Computed values

Task: estimate the PBE+D3(BJ) result for AuLiI4 (P21/c, no. 14) (+1.5% biaxial strain parallel to (001), zero out-of-plane strain).
Answer: effective mass of electrons 0.55 m0

Q: What does DFT-r2SCAN give for Zr7As4O8 (P-1, no. 2)?
A: The cell volume per atom is 17 Å³ per atom.

Task: estimate the DFT (LDA) result for HfSSe (P3m1) (+3% biaxial strain in the (0001) plane).
Answer: cell volume per atom 23 Å³ per atom

Task: estimate the DFT-PBEsol result for PdFe7 (Cmmm, no. 65).
Answer: net spin moment 2.2 μ_B/atom

Q: What does MACE-MPA-0 (machine-learned potential) give for Nb3MoRu5Co3 (Pmm2)?
A: The K0 is 226 GPa.

Q: What does DFT (LDA) give for In2AlP3 (P-3m1) (P3m1 order with 17% unlike pairs) (remark: doubtful: it includes the strain energy of another functional's geometry)?
A: The total energy with respect to the P-3m1 configuration with 33% unlike-atom pairs is 4.285 meV per atom.

Task: estimate the DFT-PBEsol result for matlockite (PbFCl).
Answer: cell volume per atom 20 Å³ per atom
Experimentally, it has a volume of 20.40 Å³/atom (diffraction).

Q: What does MACE-MPA-0 (machine-learned potential) give for ThAu (Cmcm)?
A: The cell volume per atom is 26 Å³ per atom.